compound & symmetry & system & method & remark & result & experiment \\
\hline
Pt$_{2}$B & Fddd, orthorhombic & (010) surface, 10.7 Å film & PET-MAD-S 1.6 (machine-learned potential) & - & surface energy 1.60 J/m² & - \\
Li2BaAs2 & I4/mmm & (100) surface, 9.0 Å film & HSE06 & - & electron affinity 2.29 eV & - \\
BaAs3 & C2/m & - & B3PW91 & - & calculated band gap 1.39 eV & - \\
Pb$_{3}$S$_{2}$Se & Immm, orthorhombic & (001) surface, 12.7 Å film & SG4 & - & electron affinity 3.32 eV & - \\
AlGa$_{2}$N$_{2}$As & P3m1, trigonal & Zn$_\text{Al}$ (3-fold site), 1 in 6 & PET-MAD-S 1.6 (machine-learned potential) & - & substitution energy 0.99 eV & - \\
ZnCo$_{3}$ & R-3m, rhombohedral & (11-20) surface, 7.5 Å film & PBEsol & - & net magnetic moment 1.20 μB per atom & - \\
Ti$_{5}$Hf$_{4}$Ni$_{9}$ & P31m, trigonal & - & MACE-MPA-0 (machine-learned potential) & - & shear modulus (Hill average) 29.59 GPa; Young's modulus (Hill average) 82.63 GPa; elastic constant C11 170.6 GPa; elastic constant C12 117.5 GPa; elastic constant C13 112.3 GPa; elastic constant C33 171.4 GPa & - \\
Ta2CN & Cmc21 & S substituting for N, 1 in 8 & rev-vdW-DF2 & - & density of states within about 0.4 eV of the Fermi level 0.486 states/eV per atom & - \\
Pb$_{3}$Zr$_{5}$As & P6$_{3}$/mcm, hexagonal & - & r2SCAN+rVV10 & - & density of states within about 0.4 eV of the Fermi level 0.473 states/eV per atom & - \\
NiRbC$_{2}$N$_{2}$Br & I4/mmm, tetragonal & neutral V$_\text{Rb}$, 28-atom cell & LDA & - & net spin moment of the cell 3 μB; largest spin moment on one atom 1.219 μB & - \\
Ga$_{2}$AuLa & Cmcm, orthorhombic & - & PBEsol & - & formation energy -0.72 eV per atom & - \\
W$_{3}$NbSe$_{4}$Te$_{4}$ & P3m1, trigonal & neutral W$_\text{Se}$ (site 2 of 4), 36-atom cell & r2SCAN+rVV10 & - & mean outward shift of the defect site's first shell of neighbours -0.185 Å; largest shift of a host atom 0.188 Å & - \\
ordered W$_{0.5}$Mo$_{0.5}$Al & P4mm, tetragonal & neutral V$_\text{Mo}$, 32-atom cell, from the pure elements & PET-OMat-S (machine-learned potential) & - & formation energy 3.20 eV & - \\
Ti$_{3}$Nb$_{2}$C$_{5}$ & C2/m, monoclinic & neutral H$_\text{i}$, 30-atom cell & LDA & - & density of states within about 0.4 eV of the Fermi level 0.299 states/eV per atom & - \\
Ba$_{2}$As & I4/mmm, tetragonal & (100) surface, 12.3 Å film & HSEsol & - & work function 2.23 eV & - \\
AlCo$_{3}$Si$_{5}$ & C2/c, monoclinic & (110) surface, 9.7 Å film & r2SCAN+rVV10 & doubtful: it includes the strain energy of another functional's geometry & surface energy 2.46 J/m² & - \\
MgBa$_{2}$As$_{2}$ & Cmc2$_{1}$, orthorhombic & (100) surface, 4.5 Å film & PBEsol & - & electron affinity 1.50 eV & - \\
η-carbide-type Cu$_{2}$Ti$_{4}$O & - & Zn$_\text{Cu}$, 1 in 8 & LDA & - & density of states within about 0.4 eV of the Fermi level 0.940 states/eV per atom; net spin moment of the cell 0.000 μB; largest spin moment on one atom 0.000 μB & - \\
In$_{2}$Ba$_{3}$Ge$_{2}$ & Immm, orthorhombic & (100) surface, 6.7 Å film & PET-OMat-S (machine-learned potential) & - & surface energy 0.54 J/m² & - \\
zinc-blende BAs & - & - & r2SCANh & - & calculated band gap 1.86 eV & band gap = 1.82 eV (cubic (zinc blende), single crystal, 300 K, UV-visible absorption) \\
LuFrSe$_{2}$ & - & thin (11-20)-oriented layer, about 8 Å thick (on the ordered crystal's own axes) & HSEsol & - & ionization potential 4.73 eV & - \\
Ag$_{3}$BaSb$_{2}$ & C2/m, monoclinic & (110) surface, 8.8 Å film & r2SCAN+SOC & - & work function 3.45 eV & - \\
MnCo3 & P-6m2 & - & PBEsol & doubtful & lattice constant a 2.449 Å; lattice constant c 7.821 Å; density 9.470 g/cm³; mean distance to the nearest neighbour 2.403 Å; shortest distance between two atoms 2.393 Å & - \\
In$_{3}$AuZr$_{4}$ & P4/mmm, tetragonal & neutral Au$_\text{In}$ (site 1 of 2), 32-atom cell & r2SCAN & - & mean outward shift of the defect site's first shell of neighbours -0.030 Å; largest shift of a host atom 0.051 Å & - \\
CaTaNO2 & I4/mcm, no. 140 & - & PBEsol & - & elastic Debye temperature 594.7 K & - \\
InPt$_{2}$Hf$_{2}$Sb & I-42d, tetragonal & - & PET-OMat-S+D3(BJ) (machine-learned potential) & - & volume 21.0 Å³ per atom & - \\
ZnBeS$_{2}$ & Cm, monoclinic & (010) surface, 9.0 Å film & PBEsol & - & ionization potential 6.26 eV & - \\
AgBaF$_{5}$ & P-1, triclinic & - & r2SCAN & doubtful & mean electron effective mass 3.79 electron masses & - \\
Ta$_{5}$Ti$_{2}$ & I4/mmm, tetragonal & neutral V$_\text{Ti}$, 35-atom cell & r2SCAN & - & density of states within about 0.4 eV of the Fermi level 1.190 states/eV per atom & - \\
InGa3Al2As6 & P1 & - & r2SCAN & - & lattice constant a 5.740 Å; lattice constant b 7.021 Å; lattice constant c 8.130 Å & - \\
CoMgO$_{3}$ & R-3, rhombohedral & (0001) surface, 13.5 Å film & HSE03 & - & net magnetic moment 0.20 μB per atom & - \\
Ni$_{5}$Pd$_{2}$Co & Immm, orthorhombic & (001) surface, 7.5 Å film & PBEsol & - & density of states within about 0.2 eV of the Fermi level 1.557 states/eV per atom; spin polarisation near the Fermi level -71.32 %; largest spin moment on one atom 1.667 μB & - \\